Compound  Symmetry  System  Theory  Remark  Cell volume per atom [Å³/atom]  experiment
CsRbLi2SSe  Amm2  -  PET-MAD-S 1.6+D3(BJ) (machine-learned potential)  -  34.3  -
tetragonal BaAg2Ge2  No. 139  -  SevenNet-l3i5 (machine-learned potential)  -  23.8  volume = 22.42 Å³/atom (diffraction)
cubic SiN2  No. 205  uniaxially strained by +1.2% along [001]  DFT-HSE06  -  7.3  -
hexagonal Hf4CrAlN2  No. 187  -  DFT-PBEsol  doubtful  14.9  -
NiIr5  Cmmm  +2% biaxial strain in the (001) plane  PET-OMAD-S (machine-learned potential)  -  13.9  -
triclinic C11H12FAtN4O3  No. 1  -  rVV10  doubtful: the cell isn't fully relaxed  10.1  -
AgAuNiSb  P3m1  -  PET-OMat-S (machine-learned potential)  -  18.6  -
scheelite-type CaMoO4  -  -0.8% (100) biaxial strain  DFT-HSE06  -  13.0  unstrained CaMoO4 (I41/a): volume = 12.99 Å³/atom (298 K, diffraction)
triclinic CuWO4  P-1  -1.2% biaxial strain in the (001) plane  DFT-PBEsol  -  10.9  unstrained CuWO4 (P-1): volume = 11.02 Å³/atom (diffraction)
orthorhombic FeCo2Ir2ZnGa2  No. 42  -  DFT-PBEsol  -  12.4  -
BiNbO4  C2/c  -  DFT-PBEsol  -  13.0  BiNbO4 (P-1): volume = 13.55 Å³/atom (diffraction)
Pt2Sn  P63/mmc  -  DFT-HSE06  -  16.9  -
Ba6SnSiO2  P4/mmm  -  DFT-PBEsol  -  30.4  -
monoclinic Sr2CaMgCu4Sb4  No. 12  +1% (001) biaxial strain  DFT-r2SCAN  -  24.1  -
trigonal Ba2PbTe3  No. 164  -1% (0001) biaxial strain  PET-MAD-S 1.6 (machine-learned potential)  -  40.1  -
orthorhombic Cu2PbS2Te  No. 44  external pressure of 0.5 GPa  DFT-PBEsol  -  22.7  -
RhGa2Al6  P-62m  -  mBEEF  -  16.1  -
monoclinic Si5S6  No. 12  uniaxially strained by +1.6% along [100]  DFT-PBEsol  -  17.1  -
orthorhombic TiAg6Al  No. 25  -  EAM (force field)  -  17.2  -
monoclinic Ru2Co8Ni  No. 12  -  DFT-r2SCAN  -  11.5  -
cubic Ta3VC4  No. 221  -  TM  -  10.6  -
In6PBi2Sb3  Cm  -  PET-OMat-S (machine-learned potential)  -  35.9  -
hexagonal Cr4NiGaC2  No. 187  uniaxially strained by -0.75% along [11-20]  DFT-r2SCAN  -  10.5  -
cubic Ca3GeO5  No. 215  -1% (001) biaxial strain  rigid-ion Morse (force field)  -  14.8  -